Calculated properties

Task: estimate the PET-OMat-S (machine-learned potential) result for Hf2TiPd2Ni2Sb4 (Pm) (at 8 GPa).
Answer: volume 18 A^3/atom

Q: What does rVV10 give for carbon (C) (#166) (-0.5% uniaxial strain along [0001])?
A: The volume is 9 A^3/atom.
When unstrained C (Fd-3m) is measured, the volume is 5.67 Å³/atom (diffraction).

Task: estimate the r2SCAN result for Al₄Zr₃C₆ (#166).
Answer: volume 12 A^3/atom
When Al4Zr3C6 (R3m) is measured, the volume is 11.97 Å³/atom (diffraction).

Q: What does PET-OMAD-S (machine-learned potential) give for Ru₄CuAl₅ (#123) (+1.5% uniaxial strain along [100])?
A: The volume is 13 A^3/atom.

Q: What does PBEsol give for Cr₆FeCoB₄ (#38) (+0.8% biaxial strain in the (001) plane)?
A: The volume is 9 A^3/atom.

Task: estimate the r2SCAN result for Sr₃Cr₂N₈ (#166).
Answer: volume 15 A^3/atom

Task: estimate the LC-ωPBE result for NaAgI₆ (#2) (-0.75% biaxial strain in the (001) plane) (remark: doubtful: it relaxed to a cell whose proportions differ from the given one's by over 8%).
Answer: volume 48 A^3/atom

Task: estimate the SevenNet-0 (machine-learned potential) result for PbBiPO6 (P312).
Answer: volume 14 A^3/atom

Q: What does r2SCAN+SOC give for ordered Mg₀.₅Zn₀.₅S₀.₅Se₀.₅ (#160)?
A: The volume is 23 A^3/atom.

Q: What does GFN1-xTB (tight binding) give for ordered In₀.₅Ga₀.₅P₀.₇₅As₀.₂₅ (#156)?
A: The volume is 24 A^3/atom.

Task: estimate the rev-vdW-DF2 result for AlBN2 (Aem2).
Answer: volume 10 A^3/atom

Task: estimate the r2SCAN result for La₈P₄Se₂S (#12).
Answer: volume 29 A^3/atom